## monoclinic ZnInAlTe$_2$Se$_2$ (#5)
r²SCAN+rVV10 results
n(Te 5s) per atom summed over filled states: 1.7
band center ε_5s − E$_{VBM}$ of occupied Te states: -10.90 eV
n(Te 5p) per atom summed over filled states: 4.5
band center ε_5p − E$_{VBM}$ of occupied Te states: -2.35 eV
n(Se 4p) per atom summed over filled states: 4.7
band center ε_4p − E$_{VBM}$ of occupied Se states: -2.82 eV

## rhombohedral Na$_3$Cr$_3$TiO$_8$ (#166)
HSE06 hybrid DFT results
theoretical minimum vertical gap between the valence and conduction bands: 4.15 eV

## orthorhombic H$_2$Te$_2$O$_3$F$_4$ (#43)
r²SCAN+rVV10 results
main component V$_{zz}$ of the EFG tensor at H: 3.23 ×10²¹ V/m²
quadrupole asymmetry parameter for hydrogen: 0.13
magnitude of the H quadrupole coupling constant: 0.223 MHz
highest pure quadrupole resonance frequency of hydrogen: 0.174 MHz
main component V$_{zz}$ of the EFG tensor at Te: -50.1 ×10²¹ V/m²
quadrupole asymmetry parameter for tellurium: 0.48

## lacunar spinel GaTa$_4$Se$_8$
r2SCAN meta-GGA results
reflectance (λ = 450 nm): 33 %
reflectance (λ = 550 nm): 34 %
reflectance (λ = 633 nm): 36 %
reflectance (λ = 650 nm): 38 %

## orthorhombic SrZnF$_4$ (#36)
r2SCAN meta-GGA results
volume per atom: 13.7 Å³/atom
lab value: SrZnF4 (I41/a): volume = 14.42 Å³/atom (diffraction)

## monoclinic Tl$_2$AcPu$_3$O$_{12}$ (#12)
r²SCAN+U results
formation enthalpy: -2.44 eV atom⁻¹

## KNa2AuO2 (Pnnm)
r2SCAN meta-GGA results
K/μ: 1.74
longitudinal sound velocity: 3.65 km/s
speed of sound (transverse waves): 2.08 km/s
average elastic wave velocity v$_m$: 2.31 km/s
Debye temperature: 264 K
theoretical minimum κ$_L$: 0.64 W m⁻¹ K⁻¹

## LaNiCuGa5 (Imm2)
r2SCAN meta-GGA results
C$_{abs}$/V of a small sphere in water (400–700 nm): 12 μm²/μm³
C$_{abs}$/V of a small sphere in water (700–1350 nm): 4.3 μm²/μm³

## monoclinic LiCa$_2$SiN$_3$ (#14)
r²SCAN shifted to the HSE06 gap results
refractive index n (λ → ∞): 2.13
high-frequency dielectric constant: 4.55
index of refraction n for 589 nm light: 2.20
optical birefringence (λ → ∞): 0.017
Δn(589 nm): 0.021
Abbe's number: 22

## triclinic W$_2$Ni$_5$Ir$_2$ (#2)
r2SCAN meta-GGA results
L* (CIELAB colour): 82
a*: 1
b* (CIELAB color): -1
C* (CIELAB color): 1

## K₂UTe₃O₁₂ (R3̄m, no. 166)
r2SCAN meta-GGA results
n(K 3p) per atom summed over filled states: 6.0
centroid of the occupied K 3p PDOS (E$_F$ = 0): -14.58 eV
n(U 6d) per atom summed over filled states: 1.5
centroid of the occupied U 6d PDOS (E$_F$ = 0): -5.46 eV
n(U 5f) per atom summed over filled states: 2.6
centroid of the occupied U 5f PDOS (E$_F$ = 0): -2.42 eV

## monoclinic K$_3$NaHf$_2$O$_6$ (#12)
r2SCAN meta-GGA results
average electron effective mass: 0.94 m₀

## tetragonal AgCoI$_4$ (#82)
r²SCAN+U+rVV10 results
formation enthalpy: -0.15 eV atom⁻¹

## monoclinic C$_6$H$_2$F$_4$ (#14)
r²SCAN+rVV10 results
electron effective mass m$_n$* (density of states): 6.4 m₀
N$_c$ at 300 K: 4e+20 cm^-3
spacing of the two lowest CBs: 0.00 eV
hole effective mass m$_h$*: 4.0 m₀
hole density-of-states effective mass: 11 m₀
effective density of states in the valence band at 300 K: 9.4e+20 cm^-3

## monoclinic Rb$_2$CdPuS$_4$ (#10)
r²SCAN+rVV10 results
Pu–S nearest-neighbor distance: 2.69 Å
Cd–S nearest-neighbor distance: 2.75 Å
Rb–S nearest-neighbor distance: 3.24 Å

## orthorhombic Sc$_2$ZrCo (#62)
r2SCAN meta-GGA results
volume per atom: 20.2 Å³/atom